{"formula": "Mo₁₂As₃P", "sg": "Fm3̄", "xc": "PET-MAD-S 1.6 (machine-learned potential)", "bulk modulus B [GPa]": 224}
{"formula": "In5P2Bi2Sb", "sg": "C2", "xc": "MACE-MPA-0 (machine-learned potential)", "bulk modulus B [GPa]": 43}
{"formula": "Sc₃PtNi₂", "sg": "P4/mmm", "xc": "MACE-MPA-0 (machine-learned potential)", "bulk modulus B [GPa]": 115}
{"formula": "ScAg₂GaS₄", "sg": "P1", "xc": "PET-MAD-S 1.6 (machine-learned potential)", "bulk modulus B [GPa]": 56}
{"formula": "Li4AlGa3O8", "sg": "P1", "xc": "MACE-MPA-0 (machine-learned potential)", "bulk modulus B [GPa]": 87}
{"formula": "W₃S₅Se", "sg": "P3m1", "xc": "GFN1-xTB (tight binding)", "remark": "doubtful: it relaxed to a cell whose proportions differ from the given one's by over 8%", "bulk modulus B [GPa]": 61}
{"formula": "MgCd₂HgS₄", "sg": "P3m1", "xc": "DFT (PBEsol)", "bulk modulus B [GPa]": 60}
{"formula": "Ge₂SeTe", "sg": "Cm", "xc": "DFT (PBEsol)", "bulk modulus B [GPa]": 46, "experiment": "Ge2SeTe (alloy, R3m): bulk modulus 43 GPa (synchrotron powder XRD in a diamond anvil cell)"}
{"formula": "FePtPdNi₅", "sg": "P4/mmm", "xc": "EAM (force field)", "bulk modulus B [GPa]": 166}
{"formula": "HgCdSSe", "sg": "Cm", "xc": "Stillinger-Weber (force field)", "bulk modulus B [GPa]": 58}
{"formula": "MnFe₂Co₃", "sg": "C2/m", "xc": "MACE-MPA-0 (machine-learned potential)", "bulk modulus B [GPa]": 160}
{"formula": "Sr₃TaN₃", "sg": "Cmcm", "xc": "SevenNet-0+D3(BJ) (machine-learned potential)", "bulk modulus B [GPa]": 73}
{"formula": "YIn₃N₄", "sg": "Pm3̄m", "case": "in the ScIn₃N₄ lattice", "xc": "PET-OMAD-S (machine-learned potential)", "bulk modulus B [GPa]": 221}
{"formula": "TaCoNi2", "sg": "P4/mmm", "xc": "HSE12s", "bulk modulus B [GPa]": 259}
{"formula": "Ta7Ag6", "sg": "R-3m", "xc": "PET-OMAD-S (machine-learned potential)", "bulk modulus B [GPa]": 185}
{"formula": "PdV₇Ge₄", "sg": "P3̄m1", "xc": "MACE-MPA-0 (machine-learned potential)", "bulk modulus B [GPa]": 163}
{"formula": "TiCoNiAl", "sg": "P4₂22", "xc": "PET-OMat-S (machine-learned potential)", "bulk modulus B [GPa]": 157}
{"formula": "UO₂H₂", "sg": "R3̄m", "xc": "rVV10", "bulk modulus B [GPa]": 31}
{"formula": "SrMgCdSi₂", "sg": "P4₂/mmc", "xc": "DFT (PBEsol)", "bulk modulus B [GPa]": 58}
{"formula": "Y3PdNiCuIn3", "sg": "P-6", "xc": "SevenNet-0 (machine-learned potential)", "bulk modulus B [GPa]": 81}
{"formula": "Ru₂PtAl₄", "sg": "R3̄m", "xc": "MACE-MPA-0 (machine-learned potential)", "bulk modulus B [GPa]": 180}
{"formula": "Sr₂CaPBi", "sg": "P4/mmm", "xc": "DFT-LDA", "bulk modulus B [GPa]": 37}
{"formula": "CrCo₄Ga₃", "sg": "Pmmm", "xc": "MACE-MPA-0 (machine-learned potential)", "bulk modulus B [GPa]": 176}
{"formula": "YGeTaO₆", "sg": "P312", "xc": "N12", "bulk modulus B [GPa]": 168}